DFT results

compound & symmetry & functional & remark & result & experimental value \\
\hline
FeO2H2 & P-3m1 & PBE & - & site magnetic moment (max.) 3.43 Bohr magnetons; magnetization 0.00 T; energy change from FM to the most stable non-FM ordering -3 meV per magnetic atom & ordered moment = 3.5 μB (for Fe, 10 K, neutron powder diffraction) \\
CaLu2O4 & Cmcm & r2SCAN & - & density 8.08 g/cm3; energy above the convex hull of competing phases 44 meV/atom; atomization energy per atom 6.79 eV atom⁻¹ & CaLu2O4 (CaFe2O4 type, Pnma): density = 8.09 g/cm³ (single crystal, X-ray diffraction) \\
RhSr2SbO6 & P21/c & HSE06 & - & calculated E_g (direct) 2.06 eV & - \\
TiFeCa2O6 & P-1 & r2SCAN & - & formation enthalpy -2.83 eV atom⁻¹ & - \\
Ti3FeO8 & Cmmm & r2SCAN+U & - & average volume per atom 10.4 Å³/atom & - \\
KMgZr2F11 & P1 & r2SCAN & - & average volume per atom 13.9 Å³/atom & - \\
LuOBr & Pmmn & an optimally tuned hybrid with spin-orbit coupling & - & calculated electronic band gap 7.27 eV & - \\
SnFeBa2O6 & I4/mmm & r2SCAN & - & site magnetic moment (max.) 3.13 Bohr magnetons; magnetization 0.35 T; energy change from FM to the most stable non-FM ordering 5 meV per magnetic atom & - \\
MoSr2O5 & C2/m & PBE & - & net magnetization 0.00 μ_B/atom & - \\
ThBaAs2 & P63/mmc & r2SCAN+rVV10 & - & bulk elastic modulus 62 GPa & - \\
Cs2O & P21/c & PBE & - & calculated E_g (direct) 0.64 eV & Cs2O (R-3m): smallest direct gap = 2.2 eV (powder, 4.2 K, optical absorption) \\
Fe3Ta3C & Fd-3m & r2SCAN & - & average volume per atom 13.3 Å³/atom & - \\
TlSe-type In0.5Ga0.5Se & - & r2SCAN & - & density 5.45 g/cm3; energy above the convex hull of competing phases 100 meV/atom; atomization energy per atom 3.16 eV atom⁻¹ & - \\
Be3RbH7 & P1 & r2SCAN+rVV10 & - & Debye velocity v_D 3.30 km/s; highest acoustic velocity v_max over all propagation directions 6.14 km/s; min. single-crystal sound speed (all directions) 1.81 km/s; longitudinal acoustic impedance of the polycrystalline aggregate 8.8 MRayl; κ_min (Cahill, 300 K) 1.13 W m-1 K-1 & - \\
ZnGe2P2 & P1 & r2SCAN & the crystal is unstable & energy liberated on incorporation of O2 6.31 eV per molecule & - \\
La3ThO5N & Pm & r2SCAN & - & formation enthalpy -3.39 eV atom⁻¹ & - \\
Au4AgI5 & I-42m & HSE06+D3 & - & calculated electronic band gap 1.40 eV & - \\
Pt2ScSi2 & Pbcm & r2SCAN & - & average volume per atom 15.5 Å³/atom & - \\
Fe2Sr3O5Br2 & I4/mmm & r2SCAN linear response, mean field & - & T_N^MFA (linear response) 1191 K & - \\
VCl3 & R-3c & r2SCAN+U+rVV10 & - & calculated electronic band gap 0.58 eV & VCl3 (R-3): band gap = 2.08 eV (film, 1 layer, 4.3 K, scanning tunnelling spectroscopy) \\
SnCsI2Cl & P4/mmm & r2SCAN & - & average volume per atom 43.4 Å³/atom & - \\
InPt4OsSi & P4/mmm & r2SCAN & - & formation enthalpy -0.25 eV atom⁻¹ & - \\
BeGa3AsTe4 & P1 & r2SCAN & - & net magnetization 0.00 μ_B/atom & - \\
Zn2RuH6 & Fm-3m & r2SCAN & - & average volume per atom 7.5 Å³/atom & - \\